DFT results

Q: What does r2SCAN give for intermetallic Hf₂CuAl₅ (space group P4/mmm, No. 123)?
A: The calculated energy band gap is 0.00 eV.

Task: estimate the a learned potential, Reuss's bound at 300 K, on a structure that the potential relaxed and DFT didn't result for Be(CN)2 (space group P-43m).
Answer: Reuss-averaged bulk modulus B_R at room temperature (ML potential) 62.7 GPa

Q: What does r2SCAN give for BeTe (space group F-43m) (remark: without LO-TO splitting)?
A: The ω_max(Γ) is 455 1/cm.
When BeTe (F-43m) is measured, the highest zone-centre phonon is 461 cm⁻¹ (film, Raman scattering).

Task: estimate the r2SCAN result for Li₃Mg₂Pd₃Ge₃ (lithium magnesium palladium germanide) (space group P3m1, No. 156).
Answer: ρ 5.93 g/cm³, E_coh per atom 3.44 eV atom⁻¹ and N(E_F) 0.301 per eV per atom

Task: estimate the r2SCAN result for NiAs-type MgTe (treated as non-magnetic).
Answer: volume per atom 26.3 A^3/atom
In experiments on MgTe (P63mc), the volume is 33.00 Å³/atom (diffraction).

Task: estimate the r²SCAN+rVV10 result for Bi₄STe₂ (space group R3̄m, No. 166).
Answer: plasmonic figure of merit −ε′/ε″ at 633 nm 0.00 and reflectance at 633 nm 55 %

Q: What does r2SCAN give for As₂KLiSi (space group I4̄m2, No. 119)?
A: The ΔH_f is -0.52 eV atom⁻¹.

Q: What does r2SCAN give for intermetallic Re₄Pt₃ (space group P4/mmm, No. 123)?
A: The ΔH_f is 0.38 eV atom⁻¹.

Task: estimate the r2SCAN result for Mg2Hg2Al (space group P3).
Answer: ρ 8.00 g/cm³, decomposition energy ΔE_d (compound minus competing phases) 18 meV atom⁻¹, E_coh per atom 1.75 eV atom⁻¹ and N(E_F) 0.35 per eV per atom

Q: What does r2SCAN give for TiCo₂Si₂ (titanium cobalt silicide) (space group I4/mmm, No. 139)?
A: The magnetization M is 0.00 μB per atom.

Q: What does r2SCAN give for AgPbMgF₅ (silver lead magnesium fluoride) (space group P1̄, No. 2)?
A: The ρ is 6.80 g/cm³, the decomposition energy ΔE_d (compound minus competing phases) is 7 meV atom⁻¹ and the E_coh per atom is 4.16 eV atom⁻¹.

Q: What does r2SCAN give for HgIn₂Se₄ (mercury indium selenide) (space group I4̄, No. 82)?
A: The ρ is 6.02 g/cm³, the decomposition energy ΔE_d (compound minus competing phases) is -28 meV atom⁻¹ and the E_coh per atom is 2.79 eV atom⁻¹.
In the lab, HgIn2Se4 (I-4) shows a density of 6.26 g/cm³ (defect chalcopyrite, 298 K).